compound, symmetry, system, experiment, theory, result
Cu₂Sn₄VZr, #99, in the ZrVCu₂Ge₄ lattice, -, PET-OMat-S (machine-learned potential), elastic constant C44 96.99 GPa; Poisson's ratio (Hill average) 0.374; longitudinal speed of sound in a polycrystal 5.829 km/s; transverse speed of sound in a polycrystal 2.612 km/s; elastic Debye temperature 352.3 K
Au₅W, #189, -, -, PET-OMat-S (machine-learned potential), elastic constant C44 28.98 GPa; Poisson's ratio (Hill average) 0.378; longitudinal speed of sound in a polycrystal 3.484 km/s; transverse speed of sound in a polycrystal 1.544 km/s; elastic Debye temperature 200.1 K
Hg₃Mg₃Se₅Te, #156, -, -, r2SCAN meta-GGA, elastic constant C44 13.06 GPa; Poisson's ratio (Hill average) 0.360; longitudinal speed of sound in a polycrystal 3.417 km/s; transverse speed of sound in a polycrystal 1.600 km/s; elastic Debye temperature 174.7 K
Fe₂MgO₉Sr₃, #156, -, -, PET-OMat-S (machine-learned potential), elastic constant C44 64.65 GPa; Poisson's ratio (Hill average) 0.243; longitudinal speed of sound in a polycrystal 6.231 km/s; transverse speed of sound in a polycrystal 3.629 km/s; elastic Debye temperature 523.0 K
InN₆Sc₅, #123, -, -, PET-MAD-S 1.6 (machine-learned potential), elastic constant C44 154.9 GPa; Poisson's ratio (Hill average) 0.195; longitudinal speed of sound in a polycrystal 8.784 km/s; transverse speed of sound in a polycrystal 5.408 km/s; elastic Debye temperature 787.1 K
SeSn₂Te₃Zn₂, #166, -, -, PET-OMAD-S (machine-learned potential), elastic constant C44 28.32 GPa; Poisson's ratio (Hill average) 0.332; longitudinal speed of sound in a polycrystal 3.446 km/s; transverse speed of sound in a polycrystal 1.728 km/s; elastic Debye temperature 196.9 K
TaB, Fm-3m, -, -, AM05, elastic constant C44 131.0 GPa; Poisson's ratio (Hill average) 0.232; longitudinal speed of sound in a polycrystal 6.142 km/s; transverse speed of sound in a polycrystal 3.627 km/s; elastic Debye temperature 525.3 K
AlTiZn, #194, -, -, HSE06 hybrid DFT, elastic constant C44 95.58 GPa; Poisson's ratio (Hill average) 0.194; longitudinal speed of sound in a polycrystal 6.859 km/s; transverse speed of sound in a polycrystal 4.225 km/s; elastic Debye temperature 557.9 K
Fe₇Ir₃Ni₃Pd, #99, -, -, PET-OMat-S (machine-learned potential), elastic constant C44 138.2 GPa; Poisson's ratio (Hill average) 0.260; longitudinal speed of sound in a polycrystal 5.252 km/s; transverse speed of sound in a polycrystal 2.993 km/s; elastic Debye temperature 429.3 K
wurtzite HgSe, -, -, "HgSe (F-43m): Poisson's ratio 0.361 (isotropic average of measured elastic constants); HgSe (zincblende, F-43m): Debye temperature 151 K (from elastic constants, low-temperature limit)", GGA-PBEsol, elastic constant C44 11.71 GPa; Poisson's ratio (Hill average) 0.381; longitudinal speed of sound in a polycrystal 2.998 km/s; transverse speed of sound in a polycrystal 1.317 km/s; elastic Debye temperature 144.0 K
MnNi2Sb, P4/mmm, -, -, PET-OMat-S (machine-learned potential), elastic constant C44 64.50 GPa; highest zone-centre vibration of the computed cell 246.3 cm⁻¹; Poisson's ratio (Hill average) 0.278; longitudinal speed of sound in a polycrystal 4.106 km/s; transverse speed of sound in a polycrystal 2.277 km/s; elastic Debye temperature 316.1 K
CoNi₂Pd₂, #139, -, -, MACE-MPA-0 (machine-learned potential), elastic constant C44 111.3 GPa; Poisson's ratio (Hill average) 0.321; longitudinal speed of sound in a polycrystal 5.387 km/s; transverse speed of sound in a polycrystal 2.766 km/s; elastic Debye temperature 393.3 K